{"formula": "Mn₂FeGa", "sg": "P4/mmm", "xc": "rMS-RPBEl", "calculated bandgap [eV]": 0.00}
{"formula": "beta-manganese(IV) oxide", "sg": "P4₂/mnm", "case": "+1.5% equibiaxial strain in (001)", "xc": "HSE06 hybrid DFT", "calculated bandgap [eV]": 1.64, "measured": "unstrained MnO2 (P42/mnm): band gap 0.26 eV (powder)"}
{"formula": "Mg2SnSiN4", "sg": "I-4", "case": "+1% uniaxial strain along [001]", "xc": "DFT (PBEsol)", "calculated bandgap [eV]": 2.10}
{"formula": "Zr₂TiS₃Se₃", "sg": "R3", "case": "-0.5% axial strain in the [112̄0] direction", "xc": "r2SCAN0", "calculated bandgap [eV]": 1.85}